[DFT (r2SCAN)] Ni₂Co₂Ge₃Si₅ in Cm, No. 8, iron replacing cobalt (next to 4 Ge and 4 Si), doped with 25% iron: density of states within about 0.4 eV of the Fermi level = 0.277 states/eV per atom
[DFT (LDA)] TlPO3 in P21/c, neutral O vacancy (site 3 of 3), 40-atom cell, from the pure elements (remark: doubtful: it includes the strain energy of another functional's geometry): defect formation energy = 3.9 eV
[DFT-PBEsol] Rh₂FeTi₃ in P4/mmm, No. 123, (101) facet, t_film = 11.2 Å: density of states within about 0.2 eV of the Fermi level = 0.831 states/eV per atom
[HISS] NbZr₂Hf₂S₁₀ in P3m1, No. 156, selenium replacing sulfur (site 4 of 10), 1/30 substitution: density of states within about 0.4 eV of the Fermi level = 0.143 states/eV per atom
[hybrid DFT (HSE06)] AgGaSe2 in P-4m2, neutral Ag-on-Se antisite, 32-atom cell (remark: doubtful): net spin moment of the cell = 0.500 μB, largest spin moment on one atom = 0.069 μB
[hybrid DFT (HSE06)] Pt5Sn2 in P4/mmm, Ni substituting for Pt (12-fold site), 1 in 20: substitution energy = 0.3 eV
[DFT-PBEsol] HfGeO4 in P4/nbm, neutral Ge vacancy, 48-atom cell, from the pure elements: defect formation energy = 11.3 eV
[DFT-PBEsol] WTa₂HfSi₂ in Fmm2, No. 42: bulk modulus = 218 GPa
[HSEsol] Pd2GeO6 in C2/m, sheet, 2 layers: ionization energy = 9.3 eV
[revTPSS] ordered W₀.₇₅Mo₀.₂₅C in P6̄m2, No. 187: density of states within about 0.4 eV of the Fermi level = 0.176 states/eV per atom
[hybrid DFT (HSE06)] CsScCdCl6 in P312, neutral Cd-on-Cl antisite, 27-atom cell: theoretical widest gap near the Fermi level = 1.995 eV, theoretical gap between filled and empty levels = 1.103 eV, net spin moment of the cell = 1 μB, largest spin moment on one atom = 0.180 μB
[HISS] Co₇Ti₄Ge₆ in Im3̄m, No. 229, tin replacing germanium, 1/12 substitution: density of states within about 0.4 eV of the Fermi level = 0.589 states/eV per atom
[DFT-PBEsol] TiNb2Mo in Fm-3m, Sn substituting for Nb, 1 in 32: substitution energy = -0.7 eV
[HSE12s] Fe₄Ge in I4/m, No. 87, (110) facet, t_film = 13.1 Å (remark: doubtful: it includes the strain energy of another functional's geometry): surface energy = 2.1 J/m2
[HSEsol] IrNaS₂ in P3̄m1, No. 164, (101̄0) facet, t_film = 9.4 Å: theoretical smallest direct gap = 0.820 eV
[hybrid DFT (HSE06)] Pb2SSe in P4/nmm, (001) surface, 12.3 Å film: electron affinity = 3.1 eV
[TM] Sc2NiAl4Si2, (001) film, about 9 Å thick (on the ordered crystal's own axes), with Hf for the outermost Sc: density of states within about 0.2 eV of the Fermi level = 0.477 states/eV per atom
[DFT (r2SCAN)] Al₂Ga₆N₅P₃ in Cm, No. 8, silicon replacing phosphorus (site 3 of 3), 1/6 substitution (remark: doubtful): substitution energy = 2.1 eV
[SCAN+rVV10] La₈P₃Se₅ in R3̄m, No. 166, neutral phosphorus antisite on the selenium site (site 3 of 3), 32 atoms/cell: density of states within about 0.4 eV of the Fermi level = 0.397 states/eV per atom
[hybrid DFT (HSE06)] PdZr₂Ge₂ in P4/mbm, No. 127, neutral germanium antisite on the palladium site, 30 atoms/cell: density of states within about 0.4 eV of the Fermi level = 0.330 states/eV per atom
[N12] Pt₈CaSrB₂ in P3̄1m, No. 162, neutral platinum monovacancy (13-fold site), relative to the pure elements, supercell of 36 atoms (remark: doubtful: it includes the strain energy of another functional's geometry): defect formation energy = 2.1 eV
[vdW-DF2] ScF3 in Pm-3m, Cl substituting for F, 1 in 24: theoretical widest gap near the Fermi level = 4.339 eV, theoretical gap between filled and empty levels = 4.339 eV
[DFT (r2SCAN)] Ag₃PdLa₄ in P4/mmm, No. 123: lattice constant a = 3.765 Å, lattice constant c = 15.21 Å
[DFT (r2SCAN)] TaLaN₂O in P2₁/m, No. 11: theoretical smallest direct gap = 3.025 eV; vs experiment: TaLaN2O (alloy, Imma): band gap = 2.0 eV (optical measurement)